At the r2SCAN+rVV10 level, YOCl (yttrium oxychloride) [P2_13] shows a V/N of 17.9 Å^3/atom. In experiments on YOCl (P4/nmm), the volume is 16.75 Å³/atom (diffraction).
According to r2SCAN, RuV2O6 [P4_2/mnm] has a V/N of 9.9 Å^3/atom.
At the HSE06 level, KAgF3 (potassium trifluoroargentate(II)) [Pnma] shows a V/N of 16.6 Å^3/atom. Experiment gives it a volume of 16.09 Å³/atom (293 K, diffraction).
According to r2SCAN+rVV10, Bi2CdSe4 [C2/m] has a V/N of 27.5 Å^3/atom.
At the r2SCAN+rVV10 level, AgOCN (silver cyanate) [P2_1/m] shows a V/N of 14.0 Å^3/atom. As measured, it has a volume of 14.89 Å³/atom (diffraction).
According to r2SCAN, Ca(O2)2 [P42/mnm] has a V/N of 15.0 Å^3/atom.
At the r2SCAN level, GdNi2As2 [P4/nmm] shows a V/N of 16.1 Å^3/atom.
At the PBEsol level, BaPt3Zn3Si2 [Cmcm] shows a V/N of 18.1 Å^3/atom.